Calculated properties

Fe3Mn6GeSi2 (No. 164); MACE-MPA-0 (machine-learned potential); volume: 11.5 Å³ per atom
ZrTaGe2 (No. 47); PBE; volume: 18.1 Å³ per atom
AuAlNBr (No. 160); PBE+D3(BJ); volume: 20.0 Å³ per atom
Zn2SSe (R3m), +2.4% uniaxial strain along [0001]; PBEsol; volume: 21.0 Å³ per atom
CuPt-ordered In2AsSb (R3m); PET-OMat-S (machine-learned potential); volume: 33.1 Å³ per atom
quartz (SiO2) (No. 154); SevenNet-0+D3(BJ) (machine-learned potential); volume: 12.6 Å³ per atom [measured: volume = 12.54 Å³/atom (diffraction)]
Na2PtC2 (P-3m1); LDA; volume: 17.2 Å³ per atom
Zr2MoN3 (I4/mmm); PBE; volume: 11.6 Å³ per atom
Y2TaNbO8 (No. 21), P = 3 GPa; PBE; volume: 14.7 Å³ per atom
rhombohedral Al4C3 (R-3m), -1.5% biaxial strain in the (0001) plane; SCAN; volume: 11.1 Å³ per atom [measured: unstrained Al4C3 (R-3m): volume = 11.42 Å³/atom (diffraction)]
EuCu9Zn2 (No. 194); PBE+U; volume: 14.7 Å³ per atom
WNb6 (No. 69), +1.2% axial strain in the [100] direction; GFN1-xTB (tight binding); volume: 18.6 Å³ per atom
Fe2Ni2N (No. 123), -2.4% biaxial strain parallel to (001); MACE-MPA-0 (machine-learned potential); volume: 10.2 Å³ per atom
HfGeSi4O12 (No. 5), P = 9 GPa; PET-OMAD-S+D3(BJ) (machine-learned potential); volume: 10.4 Å³ per atom
Li6NiCl8 (No. 225); PBE; volume: 18.1 Å³ per atom
HfSi2O6 (No. 21); PET-MAD-S 1.6+D3(BJ) (machine-learned potential); volume: 16.7 Å³ per atom